DFT results

crystal  symmetry  system  theory  result  experiment
CuHgBeAlTe4(110) slab  P222_1  -  r2SCAN+rVV10  surface energy 0.51 J/m²  -
HgTiTe2(0001) slab  P6_3/mmc  sites: 1  RPA, on RPBE's structures  adsorption energy of Cl in the RPA 0.23 eV  -
Bi4Sb3Cl21  R3  -  HSE06  theoretical least direct gap 3.25 eV; theoretical band gap with spin-orbit coupling 2.26 eV  -
MoAlB MAB phase  Cmcm  -  r2SCAN+rVV10  shear modulus 157 GPa; Young's modulus 383 GPa  shear modulus = 151.2 GPa (layered orthorhombic MoAlB, ceramic, 300 K, resonant ultrasound spectroscopy), Young's modulus = 372.9 GPa (layered orthorhombic MoAlB, ceramic, 300 K, resonant ultrasound spectroscopy)
MgNiIr5CdB2  Cmmm  -  r2SCAN+U  bulk modulus 237 GPa  -
Sc7In2B10Bi  P3m1  -  r2SCAN  net moment 0.00 μB per atom  -
Li8TaO6  P-1  -  r2SCAN  net moment 0.00 μB per atom  -
HfAl4C4  P3m1  neutral Al vacancy defect (Vac_Al)  r2SCAN  change of the net moment by a vacancy 0.00 μB  -
CoTe3  Pnnm  -  r2SCAN+rVV10  net moment 0.00 μB per atom  -
TaP(10-11) slab  P6_3/mmc  -  r2SCAN  surface energy 2.19 J/m²  -
Sc3Ti3N5  C2/m  -  PBEsol  energy of formation -1.87 eV per atom  -
Ru5Si3  Pbam  H interstitial defect (H_i)  r2SCAN  binding energy of one added H atom -0.42 eV; volume that one added H atom takes up 3.9 Å³; change of the cell's net moment with one H atom added 0.00 μB  -